Co3In2 (P4/mmm) by MACE-MPA-0 (machine-learned potential) -> isotropic shear modulus μ (Hill approximation) 53.78 GPa, E_Hill 142.1 GPa, C11 168.2 GPa, C12 119.2 GPa, C13 113.3 GPa, C33 163.4 GPa
Pd6Au5Ag (P2/m) by EAM (force field) -> isotropic shear modulus μ (Hill approximation) 38.39 GPa, E_Hill 107.2 GPa, VRH Poisson's ratio 0.397, longitudinal sound velocity v_l (polycrystalline) 3.846 km s⁻¹, isotropic aggregate V_S 1.591 km s⁻¹, θ_D from elastic constants 213.6 K
CS₂ (Pa-3) by rev-vdW-DF2 -> isotropic shear modulus μ (Hill approximation) 3.06 GPa, E_Hill 7.97 GPa, C11 9.41 GPa, C12 5.24 GPa, C44 3.97 GPa
Ag₃Mo₄ (Fmmm) by EAM (force field) (remark: doubtful: it relaxed to a cell whose proportions differ from the given one's by over 8%) -> isotropic shear modulus μ (Hill approximation) 63.70 GPa, E_Hill 169.5 GPa, VRH Poisson's ratio 0.330, longitudinal sound velocity v_l (polycrystalline) 4.995 km s⁻¹, isotropic aggregate V_S 2.516 km s⁻¹, θ_D from elastic constants 328.8 K
TiCuLa₃S₇ (P6₃) by r2SCAN -> isotropic shear modulus μ (Hill approximation) 29.46 GPa, E_Hill 76.59 GPa, C11 110.0 GPa, C12 38.77 GPa, C13 49.53 GPa
Zr5Ni2Ag (P-4m2) by SevenNet-0 (machine-learned potential) -> isotropic shear modulus μ (Hill approximation) 17.83 GPa, E_Hill 50.04 GPa, C11 126.9 GPa, C12 57.18 GPa, C13 62.34 GPa, C33 165.8 GPa
Cu3SbTe4 (I-42m) by PET-OMat-S (machine-learned potential) -> isotropic shear modulus μ (Hill approximation) 13.58 GPa, E_Hill 37.36 GPa, C11 64.53 GPa, C12 43.18 GPa, C13 43.53 GPa, C33 61.04 GPa
RuTiAs (P-62m) by PET-OMat-S (machine-learned potential) -> isotropic shear modulus μ (Hill approximation) 71.11 GPa, E_Hill 189.3 GPa, C11 301.2 GPa, C12 135.2 GPa, C13 135.4 GPa, C33 267.6 GPa
MoCuO4 (Cmmm) by PBEsol (remark: doubtful) -> isotropic shear modulus μ (Hill approximation) 58.29 GPa, E_Hill 147.5 GPa, VRH Poisson's ratio 0.265, longitudinal sound velocity v_l (polycrystalline) 5.708 km s⁻¹, isotropic aggregate V_S 3.227 km s⁻¹, θ_D from elastic constants 479.7 K
Mo₅VTiTa (I4mm) by PET-OMat-S (machine-learned potential) -> isotropic shear modulus μ (Hill approximation) 54.65 GPa, E_Hill 151.0 GPa, C11 283.8 GPa, C12 198.4 GPa, C13 155.9 GPa, C33 325.0 GPa
NbW4Si3C8 (P3m1) by PET-MAD-S 1.6 (machine-learned potential) -> isotropic shear modulus μ (Hill approximation) 82.89 GPa, E_Hill 221.3 GPa, C11 325.6 GPa, C12 132.9 GPa, C13 165.0 GPa, C33 482.4 GPa
InCo₄Sc₅ (P4/mmm) by PBEsol -> isotropic shear modulus μ (Hill approximation) 46.82 GPa, E_Hill 122.8 GPa, C11 182.8 GPa, C12 50.76 GPa, C13 93.69 GPa, C33 135.4 GPa
pyrite-type PtP₂ by r2SCAN -> isotropic shear modulus μ (Hill approximation) 133.4 GPa, E_Hill 325.2 GPa, C11 437.9 GPa, C12 70.04 GPa, C44 107.4 GPa
Zn₃RuMg₄ (P4/mmm) by PET-OMat-S (machine-learned potential) -> isotropic shear modulus μ (Hill approximation) 29.90 GPa, E_Hill 76.62 GPa, C11 78.68 GPa, C12 57.43 GPa, C13 41.65 GPa, C33 87.28 GPa
NbCr₃Cu₂S₈ (R-3m) by SevenNet-0 (machine-learned potential) -> isotropic shear modulus μ (Hill approximation) 32.42 GPa, E_Hill 87.00 GPa, C11 143.3 GPa, C12 74.58 GPa, C13 65.64 GPa, C33 129.3 GPa
SnIn₂S (P1) by SevenNet-0 (machine-learned potential) -> isotropic shear modulus μ (Hill approximation) 5.24 GPa, E_Hill 14.57 GPa, maximum zone-centre phonon frequency ω_max of the modelled cell 252.4 cm^-1, configurational energy (I-42d ordering taken as zero) -18.13 meV atom⁻¹, VRH Poisson's ratio 0.391, longitudinal sound velocity v_l (polycrystalline) 2.469 km s⁻¹
Ta₃Si₅C₈ (P3m1) by MACE-MPA-0 (machine-learned potential) -> isotropic shear modulus μ (Hill approximation) 77.94 GPa, E_Hill 204.3 GPa, C11 315.2 GPa, C12 115.7 GPa, C13 116.2 GPa, C33 291.0 GPa
CdNiF₆ (R-3) by PET-OMat-S (machine-learned potential) -> isotropic shear modulus μ (Hill approximation) 15.52 GPa, E_Hill 39.22 GPa, C11 40.40 GPa, C12 9.55 GPa, C13 26.84 GPa, C33 65.87 GPa
Ni₂FeTi (I4/mmm), on the lattice of TiFePt2 by PET-OMat-S (machine-learned potential) -> isotropic shear modulus μ (Hill approximation) 34.97 GPa, E_Hill 89.82 GPa, C11 94.15 GPa, C12 63.49 GPa, C13 50.17 GPa, C33 108.2 GPa
ordered GaAs₀.₇₅Sb₀.₂₅ (P-4m2), on the lattice of In4As3Sb by PBEsol -> isotropic shear modulus μ (Hill approximation) 27.08 GPa, E_Hill 57.36 GPa, C11 59.45 GPa, C12 -0.72 GPa, C13 6.47 GPa, C33 51.74 GPa
YBiS (P4/nmm) by PET-OMAD-S (machine-learned potential) -> isotropic shear modulus μ (Hill approximation) 34.46 GPa, E_Hill 88.88 GPa, maximum zone-centre phonon frequency ω_max of the modelled cell 278.0 cm^-1, VRH Poisson's ratio 0.289, longitudinal sound velocity v_l (polycrystalline) 3.968 km s⁻¹, isotropic aggregate V_S 2.160 km s⁻¹
Ta7In (Cmmm) by PET-OMat-S (machine-learned potential) -> isotropic shear modulus μ (Hill approximation) 64.70 GPa, E_Hill 171.5 GPa, VRH Poisson's ratio 0.326, longitudinal sound velocity v_l (polycrystalline) 4.036 km s⁻¹, isotropic aggregate V_S 2.053 km s⁻¹, θ_D from elastic constants 258.1 K
CaSrSSe (R3m) by LDA -> isotropic shear modulus μ (Hill approximation) 37.49 GPa, E_Hill 92.56 GPa, C11 104.6 GPa, C12 30.23 GPa, C13 39.32 GPa
CdSe (R-3m) by rev-vdW-DF2 -> isotropic shear modulus μ (Hill approximation) 12.36 GPa, E_Hill 31.99 GPa, C11 65.94 GPa, C12 31.51 GPa, C13 11.21 GPa [experimental value: CdSe (P63mc): shear modulus = 15.29 GPa (polycrystal, 295 K, from pulse-echo speeds of sound), Young's modulus = 41 GPa (polycrystal, 298 K)]